First-principles data

PbFe5 (space group P-3m1, #164), spins ferromagnetic / GGA-PBEsol (remark: doubtful) / ⟨dNN⟩: 2.412 Å
CuAgS (space group Ima2, #46) / vdW-DF-cx / enthalpy of formation: -0.06 eV atom⁻¹
SnAg4SiS2Te4 (space group Cm, #8), +3.6% uniaxial strain along [010] / HSE / computed energy gap: 0.89 eV
Cr2ScB6 (space group P6/mmm, #191) / r2SCAN+rVV10 / mean density of states in a window of roughly ±0.4 eV centred on EF: 0.366 states/eV per atom / spin polarization ratio near the Fermi energy: 53.96 % / maximum local spin moment: 2.104 μ_B
GaRuO3 (space group R-3, #148), on the lattice of RuAlO3 / r²SCAN / mean density of states in a window of roughly ±0.2 eV centred on EF: 0.301 states/eV per atom / spin polarization ratio near the Fermi energy: -99.98 % / maximum local spin moment: 0.873 μ_B
Ru2LuBP (space group Cmcm, #63) / SCAN+rVV10 / enthalpy of formation: -0.74 eV atom⁻¹
Nb2Ta2Ti2C3 (space group C2/m, #12), +1.5% uniaxial strain along [100], other dimensions held / TASK / computed energy gap: 0.00 eV
C4H6Te4 (space group P2_1/c, #14) / LDA / mean density of states in a window of roughly ±0.4 eV centred on EF: 0.124 states/eV per atom
AuCs2As (space group Cmcm, #63) / GGA-PBEsol (remark: without LO-TO splitting) / highest phonon wavenumber at q = 0 (without LO–TO splitting): 206 cm-1
PdSe (space group P63/mmc) / MACE-MPA-0 (machine-learned potential) / arithmetic mean of the Voigt and Reuss shear moduli: 7.38 GPa / polycrystalline Young's modulus (Hill): 21.66 GPa / second-order elastic constant C11: 124.2 GPa / second-order elastic constant C12: 117.5 GPa / second-order elastic constant C13: 94.03 GPa / second-order elastic constant C33: 155.1 GPa
InBa5 (space group P4/mmm, #123) / HSE / computed energy gap: 0.00 eV
Zr4Mg5 (space group I4/mmm, #139), +1% biaxial strain in the (110) plane / HSE / computed energy gap: 0.00 eV
AgRb2Br7 (space group I4/mmm, #139) / DD-RSH-CAM / computed minimum direct band gap: 1.462 eV
Hf2CaBaO6 (space group Fm-3m, #225), on the lattice of BaSrHf2O6 / HSE / electron effective mass m*: 0.48 m_e
C4H10Br2CuN10 (space group P-1, #2), at 8 GPa / r2SCAN+rVV10 / cell volume per atom: 8.5 Å^3/atom [measured: C4H10Br2CuN10 (P-1) at ambient pressure: volume = 11.06 Å³/atom (295 K, diffraction)]
Au2CO3 (space group P2_1/m, #11) / GGA-PBEsol / electron effective mass m*: 0.91 m_e
BaSrNi2Zn2Ge4 (space group C222) / r2SCAN+SOC / mean density of states in a window of roughly ±0.2 eV centred on EF: 0.473 states/eV per atom
L12 Pd3Fe (space group Pm-3m, #221), spins alternating (110) planes / GGA-PBEsol / mean density of states in a window of roughly ±0.4 eV centred on EF: 1.017 states/eV per atom / maximum local spin moment: 3.248 μ_B / energy difference E − E(FM start): 47.13 meV per Fe atom [measured: Pd3Fe (Pm-3m): ordered moment = 3 μB (for Fe, atomically ordered, neutron diffraction)]
CrNi5Cu2 (space group I4/mmm) / AM05 (remark: doubtful: it includes the strain energy of another functional's geometry) / enthalpy of formation: 0.01 eV atom⁻¹
AgAuK2Te2 (space group C2/m, #12) / r²SCAN / computed minimum direct band gap: 1.693 eV
GaAlCu2Se4 (space group I-4, #82) / HSE / computed minimum direct band gap: 1.817 eV / median optical transition energy E_med: 6.224 eV
InCuLi2 (space group F-43m, #216), on the lattice of Li2AgIn / GGA-PBEsol / mean density of states in a window of roughly ±0.2 eV centred on EF: 0.347 states/eV per atom / avg. Fermi velocity vF: 9.489 10⁵ m/s
AgNi2Sc3 (space group P4/mmm, #123), +2.4% biaxial strain in the (100) plane / GGA-PBEsol / mean density of states in a window of roughly ±0.2 eV centred on EF: 0.756 states/eV per atom / E_strain: 7.439 meV per atom / half-trace of the in-plane stress tensor (compression negative): 3.140 GPa
Cu2Rh5 (space group Immm, #71) / PET-OMat-S (machine-learned potential) / arithmetic mean of the Voigt and Reuss shear moduli: 93.20 GPa / polycrystalline Young's modulus (Hill): 244.0 GPa / Poisson's ratio from the Hill-averaged bulk and shear moduli: 0.309 / isotropic aggregate VP: 5.469 km/s / polycrystalline shear wave velocity: 2.877 km/s / Debye temperature derived from elastic moduli: 402.1 K
BiCa2CsO5 (space group Immm, #71) / HSE (remark: doubtful: two programs disagree under PBEsol) / computed minimum direct band gap: 3.024 eV / directionally averaged hole effective mass (harmonic mean): 1.738 m_e
Al2CoIr2HfTi2 (space group P-4m2, #115) / MACE-MPA-0 (machine-learned potential) (remark: without LO-TO splitting) / highest phonon wavenumber at q = 0 (without LO–TO splitting): 353 cm-1
ordered Zn4Al0.5Ga0.5 (space group C2/m, #12) / HISS / mean density of states in a window of roughly ±0.2 eV centred on EF: 0.234 states/eV per atom
Mg6GeO8 (space group Fm-3m), -0.8% biaxial strain in the (001) plane / GGA-PBEsol / cell volume per atom: 9.8 Å^3/atom
Li2Ba7Cd2P12O40 (space group P-1) / GGA-PBEsol / Debye temperature derived from elastic moduli: 324.2 K
AlGa7Te2Se6 (space group P3m1, #156), -1% uniaxial strain along [1-100] / r2SCAN+D3(BJ) / computed minimum direct band gap: 1.307 eV
Al2Ta (space group P6_422, #181) / PET-OMat-S (machine-learned potential) / enthalpy of formation: -0.08 eV atom⁻¹
Cs3K2AuAs2 (space group R-3m) / r²SCAN / cell volume per atom: 36.6 Å^3/atom